Simulation summary

When CO₂ (carbon dioxide) in P6₄22 is calculated with GW (G₀W₀@PBE), the computed energy gap is 9.26 eV.

When PbGe₃ in P3m1 is calculated with PBEsol, the calculated density is 6.535 g/cm3, the mean nearest-neighbour distance is 2.552 Å, the unit-cell edge length a is 4.218 Å, the unit-cell edge length c is 14.02 Å and the average Pb-site bond length (4 nearest neighbors) is 2.677 Å.

We ran r²SCAN on NbTaLi₂O₆ in R3 (at 4 GPa) and found that its harmonic mean of the directional hole effective masses is 1.999 m0.

Experimentally, GaLuO3 (phase not stated) has a density of 8.8 g/cm³. We ran PBE on GaLuO₃ in P6₃/mmc and found that its unit-cell edge length a is 3.458 Å, its unit-cell edge length c is 11.72 Å, its calculated density is 8.008 g/cm3, its mean nearest-neighbour distance is 2.005 Å, its shortest bond length from Lu to its first coordination sphere is 2.232 Å and its longest center-to-vertex distance in the Lu coordination polyhedron is 2.232 Å.

When Cs₂SeBr₆ (cesium hexabromoselenate) in Fm3̄m is calculated with PBEsol, the unit-cell edge length a is 10.68 Å, the calculated density is 4.498 g/cm3, the mean nearest-neighbour distance is 2.844 Å, the shortest bond length from Br to its first coordination sphere is 2.578 Å and the longest center-to-vertex distance in the Br coordination polyhedron is 2.578 Å.

We ran RPBE on Ru₂TiHfO₈ in P2/m and found that its density of states within about 0.4 eV of the Fermi energy is 0.652 states/eV per atom.

When AgCo in P-6m2 (on the lattice of RhCo) is calculated with PBE, the density of states within about 0.2 eV of the Fermi energy is 1.093 states/eV per atom, the average band velocity magnitude at E_F is 3.049 10⁵ m/s, the spin polarization near E_F is -71.75 % and the maximum site-projected spin moment is 1.641 Bohr magnetons.

Experimentally, Na2CO3 (C2/m) has a volume of 11.39 Å³/atom (110 K, diffraction). When Na₂CO₃ (sodium carbonate) in P6₃/mmc is calculated with PET-OMAD-S (machine-learned potential), the cell volume per atom is 12.3 Å³/atom.

When AlB₇N₈ in Imm2 (at 3 GPa) is calculated with LDA, the cell volume per atom is 8.6 Å³/atom.

We ran PBEsol on Sn₂Ni₃Sb₂ in C2/m and found that its formation enthalpy is -0.25 eV per atom.

When V₂STe₂ in P6̄m2 (↑↓↑↓ spin stacking of (112̄0) planes) is calculated with TPSS, the density of states within about 0.4 eV of the Fermi energy is 0.674 states/eV per atom and the maximum site-projected spin moment is 1.307 Bohr magnetons.

When SrCd2As2 in P-3m1 is calculated with PBEsol, the cell volume per atom is 25.1 Å³/atom.

When HfGeO₄ (hafnium germanate) in Cmmm is calculated with LDA, the harmonic mean of the directional hole effective masses is 1.625 m0, the G_VRH is 121.0 GPa, the E_VRH is 311.8 GPa, the ν_H is 0.288 and the polycrystalline longitudinal sound velocity is 7.061 km s⁻¹.

When InSb (indium antimonide) in F4̄3m (keeping the GaSb lattice) is calculated with PBE, the mean nearest-neighbour distance is 2.691 Å and the average In-site bond length (4 nearest neighbors) is 2.691 Å.

Experiment gives unstrained SiO2 (P42/mnm) an optical gap of 8.75 eV (single crystal, 290 K, optical absorption threshold). When low quartz (silica) (+2.4% (101̄0) biaxial strain) is calculated with HSE06@PBE, the computed direct band gap is 7.594 eV.

We ran RPBE on AlPt₃ in Pm3̄m and found that its computed energy gap is 0.00 eV.

When HfSSe in P63mc is calculated with PBE, the computed direct band gap is 1.536 eV.

We ran MACE-MPA-0 (machine-learned potential) on TiGe₂O₆ in C222 and found that its formation enthalpy is -2.24 eV per atom.

We ran LDA on α-germanium monosulfide (remark: doubtful: it includes the strain energy of another functional's geometry) and found that its ΔE (vs. Cmcm phase) is -29.28 meV/atom.

When MnSbO₃ in R3m (ε_biax = -3% in the (0001) plane, all other strains zero) is calculated with revTPSS, the net magnetization is 0.80 Bohr magnetons per atom.

We ran LDA on Ni₃Pd₃GeSi₂ in P6̄ and found that its density of states within about 0.2 eV of the Fermi energy is 0.250 states/eV per atom.

As measured, unstrained AlAs (cubic, F-43m) has a smallest direct gap of 2.95 eV. When wurtzite AlAs in P63mc (-1.5% biaxial strain in the (0001) plane) is calculated with GW (G₀W₀@LDA), the computed direct band gap is 2.597 eV.

When GaIn₃P₄ in P4̄3m is calculated with PET-OMAD-S (machine-learned potential), the G_VRH is 32.15 GPa, the E_VRH is 83.19 GPa, the elastic tensor component C11 is 95.68 GPa, the elastic tensor component C12 is 53.05 GPa, the elastic tensor component C44 is 42.35 GPa and the ν_H is 0.294.

Measurements on unstrained AlF3 (R-3c) find a band gap of 11.0 eV (approximate value). We ran PBE+D3(BJ) on α-aluminum fluoride in R3̄c (+3% (0001) biaxial strain) and found that its computed energy gap is 7.56 eV.